DFT results

Formula	Space group	Case	experiment	Method	Result
Mg5Zr4	I4/mmm	-	-	r²SCAN	lattice parameter along the a axis 9.814 Å; lattice constant c 4.255 Å; theoretical density 3.942 g/cc; average nearest-neighbor distance 3.095 Å; average distance from Zr to its 12 nearest neighbors 3.167 Å
Ti2AlC MAX phase	-	-	a = 3.04, c = 13.6 Å (powder, XRD)	r²SCAN	lattice parameter along the a axis 3.055 Å; lattice constant c 13.71 Å
Y2Nb2C3	P-1	-	-	r²SCAN	lattice parameter along the a axis 3.406 Å; cell length b 5.797 Å; lattice constant c 6.104 Å
AgAuS	P21/m	-	-	rVV10	lattice parameter along the a axis 4.170 Å; cell length b 6.048 Å; lattice constant c 5.860 Å
Mn3Co4Si	I4/mmm	-	-	GGA-PBEsol	lattice parameter along the a axis 3.952 Å; lattice constant c 11.20 Å
TaMoS2Te2	P3m1	arsenic on the sulfur site (site 2 of 4), sublattice concentration 1/12	-	rVV10	lattice parameter along the a axis 3.483 Å; lattice constant c 26.54 Å; ⟨d⟩ from the doped site to its 3 NNs 2.638 Å; relative change in volume per atom 0.340 %
Cu2Al3	P-3m1	Ta substituting for Cu, 1 in 18	-	r²SCAN	lattice parameter along the a axis 4.144 Å; lattice constant c 5.023 Å; ⟨d⟩ from the doped site to its 11 NNs 2.658 Å; relative change in volume per atom 2.723 %
BaMgAu	-	(101) film, about 12 Å thick (on the ordered crystal's own axes)	-	GGA-PBEsol	lattice parameter along the a axis 4.469 Å; cell length b 9.733 Å; average nearest-neighbor distance 2.931 Å; separation of the outermost nuclei along the surface normal 10.76 Å
Sr2PtPd3Ga4	P-4m2	-	-	r²SCAN	lattice parameter along the a axis 4.425 Å; lattice constant c 10.16 Å
CaLa2ThN4	I4/mmm	-	-	r²SCAN	lattice parameter along the a axis 5.154 Å; lattice constant c 10.71 Å
Y2ZnSn	P-1	In substituting for Sn, 1 in 8	-	r²SCAN	lattice parameter along the a axis 4.235 Å; cell length b 6.009 Å; lattice constant c 8.592 Å; ⟨d⟩ from the doped site to its 2 NNs 2.760 Å; relative change in volume per atom 0.129 %
delafossite AgInO2	R-3m	lithium on the indium site, sublattice concentration 1/7	-	r²SCAN	lattice parameter along the a axis 3.254 Å; lattice constant c 18.78 Å; ⟨d⟩ from the doped site to its 6 NNs 2.192 Å; relative change in volume per atom -3.084 %
Ti2Mn2IrCoGe2	P-4m2	Au substituting for Co, 1 in 4	-	r²SCAN	lattice parameter along the a axis 4.196 Å; lattice constant c 5.905 Å; ⟨d⟩ from the doped site to its 8 NNs 2.657 Å; relative change in volume per atom 2.566 %
marcasite-type NiSe2	Pnnm	Co substituting for Ni, 1 in 8	-	r²SCAN	lattice parameter along the a axis 4.902 Å; cell length b 5.946 Å; lattice constant c 3.653 Å; ⟨d⟩ from the doped site to its 6 NNs 2.409 Å; relative change in volume per atom -0.696 %
In4GaAl2N7	Cm	-	-	r²SCAN	lattice parameter along the a axis 14.67 Å; cell length b 3.334 Å; lattice constant c 8.248 Å
Ca2TaPt3Si4	C222	-	-	r²SCAN	lattice parameter along the a axis 5.816 Å; cell length b 5.820 Å; lattice constant c 10.57 Å